Simulation summary

rammelsbergite (nickel diarsenide), +2.25% biaxial strain in the (001) plane; r²SCAN; V/N: 16.6 Å3/atom; vs experiment: unstrained NiAs2 (Pnnm): volume = 16.29 Å³/atom (diffraction)
MgNbRuAl in F-43m; vdW-DF; V/N: 16.2 Å3/atom
BaFeSeO6 in P312; mBEEF; V/N: 13.6 Å3/atom
A-type terbium sesquioxide, +2% biaxial strain in the (0001) plane; SevenNet-0 (machine-learned potential); V/N: 14.2 Å3/atom; vs experiment: unstrained Tb2O3 (C2/m): volume = 14.19 Å³/atom (diffraction)
Fe4C2AsSe in P-6m2; MACE-MPA-0 (machine-learned potential); V/N: 11.2 Å3/atom
Li2SOH2 in Pmn21; BEEF-vdW; V/N: 11.5 Å3/atom
C6H7NO3 in P21/m, at 3 GPa; r²SCAN+rVV10; V/N: 7.8 Å3/atom; vs experiment: C6H7NO3 (P21/m) at ambient pressure: volume = 9.54 Å³/atom (200 K, diffraction)
magnesium tin nitride (MgSnN2) in R-3m; r²SCAN+D3(BJ); V/N: 11.1 Å3/atom
Hg2Cd3Se4Te in Imm2, +1% biaxial strain in the (100) plane; PBEsol; V/N: 29.9 Å3/atom
RhNiAgAl3 in Amm2; r²SCAN; V/N: 13.6 Å3/atom
Cd3GeO in Pm-3m; MACE-MPA-0 (machine-learned potential); V/N: 19.5 Å3/atom
ordered KIn0.5Ga0.5Te2 in C2; PBEsol; V/N: 37.2 Å3/atom
Ca2La2Pd2CuAg in Cm, at 1.5 GPa; MACE-MPA-0 (machine-learned potential); V/N: 24.9 Å3/atom
YGe2 in Cmcm; PBEsol; V/N: 20.6 Å3/atom
montroydite (mercury(II) oxide), -2.4% biaxial strain in the (010) plane; rev-vdW-DF2; V/N: 16.2 Å3/atom; vs experiment: unstrained HgO (Pnma): volume = 16.07 Å³/atom (diffraction)
ordered Mg0.25Zn0.75Pd in P4/mmm; MACE-MPA-0 (machine-learned potential); V/N: 14.8 Å3/atom